Simulation summary

| compound | space group | system | method | remark | highest phonon wavenumber at q = 0 (without LO–TO splitting) [cm^-1] | lab value |
|---|---|---|---|---|---|---|
| V₃PdCu₃Zn | P4mm | - | PET-MAD-S 1.6 (machine-learned potential) | without LO-TO splitting | 289 | - |
| Mg₂Cd₂S₃Se | Cmmm | (010)-plane biaxial strain: +2%, cell clamped out of plane | GGA-PBE | without LO-TO splitting | 266 | - |
| wurtzite copper(I) chloride | - | (0001) biaxial strain, ε = +3% | PET-OMat-S (machine-learned potential) | without LO-TO splitting | 242 | unstrained CuCl (F-43m): highest zone-centre phonon 173 cm⁻¹ (single crystal, 80 K, Raman) |
| Mo₂Se₂TeS | - | isolated sheet, ε_biax = +0.75% in plane | CHGNet 0.3.0 (machine-learned potential) | without LO-TO splitting | 257 | - |
| B₄PAs₂Sb | Pmm2 | - | PET-OMAD-S (machine-learned potential) | without LO-TO splitting | 743 | - |
| Zn₂SSe | P3m1 | (0001)-plane biaxial strain: +2.4%, cell clamped out of plane | GGA-PBEsol | without LO-TO splitting | 317 | - |
| MgCdSTe | P3m1 | - | PW91 | without LO-TO splitting | 333 | - |
| WMoSe₄ | P-6m2 | (0001) biaxial strain, ε = +0.75% | GFN1-xTB (tight binding) | without LO-TO splitting | 302 | - |